Computed values

SnPbSeTe (P4/mmm) | PBEsol (remark: doubtful: it includes the strain energy of another functional's geometry) | ΔEf: -0.35 eV per atom
TaMo2 (No. 69), (001)-plane biaxial strain: +1.5%, cell clamped out of plane | EAM (force field) | total energy per atom referenced to zero strain: 12.08 meV/atom | average in-plane stress (σxx + σyy)/2 (tensile > 0): 7.615 GPa
Cs2Ni3TiF12 (R-3m) | PBE+U | average volume per atom: 16.2 Å³ per atom
Na2PtH6 (No. 225), +1% isotropic strain within the (001) plane | PET-OMat-S+D3(BJ) (machine-learned potential) | average volume per atom: 10.2 Å³ per atom
ordered Ge0.5Si2.5N4 (No. 82), +1.5% isotropic strain within the (100) plane | GFN1-xTB (tight binding) | average volume per atom: 10.8 Å³ per atom
L12 Ni3Fe | PBE | electronic density of states near the Fermi level (within about 0.2 eV): 0.744 states/eV per atom | average Fermi velocity: 3.280 10⁵ m/s | electron spin polarization in an energy window around EF: -59.58 % | largest on-site spin moment: 2.883 Bohr magnetons; vs experiment: ordered moment = 2.97 μB (for Fe, neutron diffraction)
NiWO4 (P2/c), -2% biaxial strain in the (100) plane | PBEsol | longest O bond length in the first coordination shell: 2.088 Å | strain component in the direction normal to (100): 2.301 %
cubic perovskite CsPbBr3 | PBE+D3(BJ) | computed Eg: 1.49 eV
Pt3PdGeSi3 (No. 6), under uniaxial strain of -2% in the [100] direction | LDA | electronic density of states near the Fermi level (within about 0.2 eV): 0.238 states/eV per atom | total energy per atom referenced to zero strain: 3.264 meV/atom | uniaxial stress (+ tensile, − compressive): -3.734 GPa
galena (PbS), under uniaxial strain of +2.4% in the [111] direction | PBEsol | average volume per atom: 25.8 Å³ per atom; vs experiment: unstrained PbS (Fm-3m): volume = 25.86 Å³/atom (120 K, diffraction)
HfSnO4 (No. 26) | PBEsol | average volume per atom: 18.7 Å³ per atom
AgCuCd (No. 74), under uniaxial strain of +0.75% in the [001] direction | PBEsol | unit-cell parameter a: 4.949 Å | lattice constant b: 5.502 Å | cell length c: 7.246 Å | ρ_calc: 9.556 g/cm3 | ⟨dNN⟩: 2.670 Å | shortest Ag–X distance (X in the first shell): 2.589 Å